Simulation summary

B<sub>2</sub>PAs (space group P-4m2, #115), -0.75% (100) biaxial strain | DFT (r2SCAN) (remark: without LO-TO splitting) | highest optical phonon frequency at Γ 776 1/cm
Li<sub>4</sub>CuBr<sub>5</sub> (space group R3m, #160) | PET-OMat-S (machine-learned potential) (remark: without LO-TO splitting) | highest optical phonon frequency at Γ 356 1/cm
ZrPdNiSi<sub>2</sub> (space group I-4m2, #119) | DFT (PBEsol) (remark: without LO-TO splitting) | highest optical phonon frequency at Γ 521 1/cm
TiAgAl<sub>2</sub> (space group Fm-3m, #225) | N12 (remark: without LO-TO splitting) | highest optical phonon frequency at Γ 268 1/cm
MgZn<sub>4</sub>Se<sub>2</sub>Te<sub>3</sub> (space group R3m, #160), uniaxial [1-100] strain of +2%, laterally clamped | SevenNet-l3i5 (machine-learned potential) (remark: without LO-TO splitting) | highest optical phonon frequency at Γ 257 1/cm
SiO<sub>2</sub> (space group Ama2, #40) | DFT (PBEsol) (remark: without LO-TO splitting) | highest optical phonon frequency at Γ 1193 1/cm; vs measured: SiO2 (P42/mnm): highest zone-centre phonon 966.2 cm⁻¹ (Raman)
In2GaAlO6 (space group P-6m2), +2.4% biaxial strain in the (0001) plane | DFT (PBEsol) (remark: without LO-TO splitting) | highest optical phonon frequency at Γ 734 1/cm
rhombohedral Bi (space group R-3m), +1.6% biaxial strain in the (11-20) plane, other dimensions held | DFT (PBEsol) (remark: without LO-TO splitting) | highest optical phonon frequency at Γ 98 1/cm; vs measured: unstrained Bi (rhombohedral (A7), R-3m): highest zone-centre phonon 98 cm⁻¹ (Raman)